Compound	Symmetry	Case	expt.	Functional	Remark	Result
zinc-blende CdTe	-	+1.2% uniaxial strain along [001]	unstrained CdTe (F-43m): highest zone-centre phonon = 141 cm⁻¹ (Raman scattering)	DFT (PBEsol)	without LO-TO splitting	top zone-centre optical mode 143 cm⁻¹
GeSi	P3m1, No. 156	-	-	PET-OMAD-S (machine-learned potential)	-	V/N 21.2 Å^3/atom